[r2SCAN meta-GGA] spinel GeFe2O4, at 12 gigapascals: cell volume per atom = 9.9 Å³/atom [measured: GeFe2O4 (Fd-3m) at ambient pressure: volume 10.63 Å³/atom (diffraction)]
[PBE0@PBE] vacancy-ordered double perovskite PtCs2Cl6: theoretical lowest direct bandgap = 4.155 eV [measured: optical gap 2.16 eV (powder)]
[EAM (force field)] Pt3Fe (C2/m): cell volume per atom = 13.9 Å³/atom [measured: Pt3Fe (Pm-3m): volume 14.42 Å³/atom (diffraction)]
[DFT-LDA] GaVTe4 (P-6m2): magnetic moment per atom = 0.08 μB/atom
[r2SCAN meta-GGA] RbO (P63/mmc): total-energy difference E − E_P-62m = 33.90 meV atom⁻¹
[PBE+D3(BJ)] WReS2Se2 (Pm), +4.5% biaxial strain in the (001) plane: d_max from S to its first coordination shell = 2.447 Å, out-of-plane strain ε⊥ for the (001) orientation = -2.476 %
[WC] NiPdGe2 (Pmc21): theoretical E_gap = 0.00 eV
[TPSS] Co9NbTa2 (P-3m1), uniaxial strain ε = +3% along [11-20]: DOS within ~0.4 eV of EF = 0.982 states/eV per atom
[DFT-LDA] TiSi3Ge4 (P-43m): Hill shear modulus = 20.76 GPa, Hill-averaged Young's modulus = 57.16 GPa, c11 = 102.2 GPa, c12 = 65.05 GPa, c44 = 22.34 GPa
[DFT (PBEsol)] Ni2CoMn (Pmm2), ε_biax = -4.5% in the (001) plane, all other strains zero (remark: doubtful): magnetic moment per atom = 0.90 μB/atom
[HSE06@PBE] zinc-blende SiGe (F-43m), at 4 GPa: theoretical lowest direct bandgap = 3.279 eV
[PBE+D3(BJ)] HfSnS2Se2 (Pm): ΔEf = -0.92 eV per atom
[DFT (PBEsol)] MnBr2, free-standing 2D crystal, +1.5% equibiaxial in-plane strain: maximum spin magnetic moment on a single atom = 4.310 μ_B, strain-induced change in total energy = 2.282 meV atom⁻¹, mean normal membrane stress (tension positive) = 0.622 N/m
[DFT (PBEsol)] HfGeO4 (C2/m): lowest ω_opt(Γ) (< 0 if imaginary) = 79.65 cm^-1, mean electronic dielectric constant ε∞ = 3.996, directionally averaged long-wavelength refractive index = 1.999
[DFT-LDA] Zn2Mg2S3Se (Pm): cell volume per atom = 21.0 Å³/atom
[RPBE] Mo3LiS6 (P-3m1): DOS within ~0.2 eV of EF = 0.561 states/eV per atom
[DFT (PBEsol)] Ni3PdGe4 (Pm), at 10 gigapascals: cell volume per atom = 13.0 Å³/atom
[B3PW91] ordered GeS0.25Se0.75 (Pmm2), at 6 gigapascals (remark: doubtful: the run may have ended in a false, metastable or unconverged electronic or spin state): theoretical E_gap = 0.00 eV [measured: GeS0.25Se0.75 (alloy, Pnma): band gap 1.27 eV (nanostructure, diffuse reflectance)]
[PET-OMat-S+D3(BJ) (machine-learned potential)] MoSeTe (R3m), +1.2% biaxial strain parallel to (0001): lowest ω_opt(Γ) (< 0 if imaginary) = 138.0 cm^-1
[HSE06 hybrid DFT] HfSrSe3 (Pm-3m): theoretical lowest direct bandgap = 1.470 eV
[DFT-LDA] AsRuO3 (R3m), -1.6% biaxial strain parallel to (0001): cell volume per atom = 12.4 Å³/atom
[MACE-MPA-0 (machine-learned potential)] marcasite-type RuAs2, at 16 gigapascals: lowest ω_opt(Γ) (< 0 if imaginary) = 120.5 cm^-1
[DFT (PBEsol)] tetragonal perovskite TiBaO3: cell volume per atom = 12.8 Å³/atom [measured: volume 12.86 Å³/atom (diffraction)]
[r2SCAN+D3(BJ)] 2H-SnS2: ΔEf = -0.61 eV per atom [measured: formation enthalpy -36.7 kcal/mol (298 K)]
[r2SCAN meta-GGA] PtCs2H3F3 (Fmm2): ΔEf = -1.47 eV per atom
[DFT-LDA] ordered CdSe0.75Te0.25 (P3m1), -2.4% biaxial strain parallel to (0001): cell volume per atom = 28.1 Å³/atom
[r2SCAN meta-GGA] ordered Ge0.25Si0.75O2 (C2), +1.2% biaxial strain parallel to (001): d_max from O to its first coordination shell = 1.739 Å
[EAM (force field)] Co3PtPd8Ni4 (R3m), at 8 GPa: cell volume per atom = 12.9 Å³/atom
[r2SCAN meta-GGA] GeSi3 (P3m1), +2% biaxial strain in the (10-10) plane: theoretical lowest direct bandgap = 0.864 eV
[DFT (PBE)] NaBiZr2O6 (Amm2): lowest ω_opt(Γ) (< 0 if imaginary) = -29.71 cm^-1
[DFT (PBE)] HgBa2B2O6 (R-3m), at 4 gigapascals: volume change = -4.936 %
[optB88-vdW] TaLi5O5 (C2/m), uniaxial strain ε = -0.8% along [100] (remark: doubtful): directional harmonic mean hole mass ⟨1/mh*⟩⁻¹ = 1.905 mₑ